KInSb₄ (Fdd2) / DFT-HSE06 / calculated band gap: 0.53 eV
Ag₃Au₃In (Imm2) / DFT-r2SCAN / cell volume per atom: 18.1 Å³ per atom
BiSbC₃H₆Te₂Cl₂ (Pm) / rev-vdW-DF2 / magnetic moment per atom: 0.00 μ_B/atom
Fe₃Pd₂ (P4/mmm) / DFT-r2SCAN / density: 9.50 g/cm^3 / energy relative to the most stable decomposition products: 2 meV atom⁻¹ / atomisation energy per atom: 4.54 eV/atom / Fermi-level density of states: 0.62 per eV per atom
potassium ditungstate (P2₁/c) / G0W0 with the Bethe-Salpeter equation (from r²SCAN) (remark: estimated for the indirect exciton, with the direct one at 4.11 eV) / calculated optical energy gap from BSE on top of G0W0: 3.42 eV
vaterite calcium carbonate (C2 model), (301̄) facet / DFT-r2SCAN / surface formation energy: 0.45 J/m^2 [experimental value: CaCO3 (R-3c): surface energy 0.23 J/m² (experimental)]
rutile manganese(II) fluoride / DFT-r2SCAN / magnetic moment per atom: 0.00 μ_B/atom
indium bismuthide (I4₁md) / r²SCAN, for the best-conducting or the mean polarisation / lowest plasmon energy ħω_p (highest-conductivity or averaged polarization): 11.59 eV
BeSiS₃ (P4₂/mnm) / r²SCAN+rVV10 / E_form: -0.93 eV/atom
ScHfCu2 (Fm-3m) / DFT-r2SCAN / K_0: 118 GPa
BaInTiNbO₆ (R3m) / r²SCAN+rVV10 / density: 6.16 g/cm^3 / energy relative to the most stable decomposition products: 123 meV atom⁻¹ / atomisation energy per atom: 6.21 eV/atom
Ba₂TaO₄ (I4/mmm) / the Boltzmann equation for a metal (on r²SCAN's electron-phonon coupling, with PBEsol's spin-orbit correction) / electron MFP at 300 K: 6.3 nm / phonon contribution to the electrical resistivity at 300 K: 40.43 uOhm cm / ρ(300 K) for 8 nm × 8 nm wire (r2SCAN, SOC-corrected where applicable): 51.9 uOhm cm / r2SCAN Drude scattering time τ of electrons at 300 K, including any SOC correction: 11.9 fs / resistivity anisotropy ρ_max/ρ_min (r2SCAN, with any spin-orbit correction): 2.63 / ρ_ph(300 K) along the best-conducting direction (r2SCAN, SOC-corrected where applicable): 32.09 uOhm cm
strontium tungstate (P2₁/c) / r²SCAN+U / K_0: 88 GPa [experimental value: SrWO4 (scheelite, I41/a): bulk modulus 63 GPa (powder, ADXRD in diamond-anvil cell)]
MgAl₁₀N₂O₁₉ (C2/m) / DFT-HSE06 / calculated lowest direct bandgap: 2.66 eV
Hg₂As₃P (Cm) / Boltzmann equation in r²SCAN+rVV10 (remark: without scattering by electrons; metallic, and in good metals electrons carry most of the heat; the lattice part leaves out scattering by electrons, so may be too high) / lattice thermal conductivity anisotropy ratio κ_max/κ_min at 300 K (BTE, r2SCAN): 7.32 / lattice thermal conductivity along the least conductive direction at 300 K (BTE, r2SCAN): 1.30 W/mK / r2SCAN BTE lattice thermal conductivity at 300 K, averaged over x, y and z: 6.10 W/mK
Mg₈CuAg₇Sb₈(100) (F4̄3m) / r²SCAN+rVV10 / WF: 4.12 eV
HfZrCl₈ (C2) / DFT-r2SCAN / density: 3.45 g/cm^3 / energy relative to the most stable decomposition products: 44 meV atom⁻¹ / atomisation energy per atom: 4.31 eV/atom
SnGe₂O₆ (P3̄1m), temperature: 300 / Boltzmann equation in r²SCAN / isotropic average of the lattice thermal conductivity at 300 K at the r2SCAN level: 30.9 W/mK / lattice thermal conductivity along the least conductive direction at 300 K (BTE, r2SCAN): 30.55 W/mK / lattice thermal conductivity anisotropy ratio κ_max/κ_min at 300 K (BTE, r2SCAN): 1.04 / mean fractional phonon linewidth at T = 300 K from r²SCAN Boltzmann transport calculations: 0.83 % / r2SCAN BTE coherent share of κ_lat at 300 K: 1.09 %
InGaTeSe (R3m), temperature: 300 / derived from AMSET without the carriers' screening of phonons (r²SCAN's bands fitted to HSE06's, with spin-orbit coupling), and from the phonons' Boltzmann equation (r²SCAN+rVV10) / peak n-type ZT at 600 K with the lattice thermal conductivity scaled from 300 K: 0.33
LaRh₄Sn₃Sb₉ (R3) / r²SCAN+rVV10 / shear modulus G: 59 GPa / elastic modulus: 148 GPa
NbBeB (P6₃/mmc) / DFT-r2SCAN / magnetic moment per atom: 0.00 μ_B/atom
Ir₂Pt₃P₁₀ (P2₁/c) / Boltzmann equation in r²SCAN / r2SCAN BTE coherent share of κ_lat at 300 K: 0.30 % / lattice thermal conductivity anisotropy ratio κ_max/κ_min at 300 K (BTE, r2SCAN): 1.40 / lattice thermal conductivity along the least conductive direction at 300 K (BTE, r2SCAN): 35.86 W/mK / mean fractional phonon linewidth at T = 300 K from r²SCAN Boltzmann transport calculations: 0.22 % / isotropic average of the lattice thermal conductivity at 300 K at the r2SCAN level: 44.5 W/mK
SnNb2O5F (Pmm2), start: PBEsol / G₀W₀@PBEsol / Fermi-level renormalisation factor Z from one-shot GW on PBEsol: 0.59 / G0W0 band narrowing at the Fermi level (PBEsol starting point): 7 % / G0W0 occupied bandwidth (PBEsol starting point): 0.62 eV
BaBeSi (P63/mmc), (10-13) surface / DFT-r2SCAN / surface formation energy: 0.78 J/m^2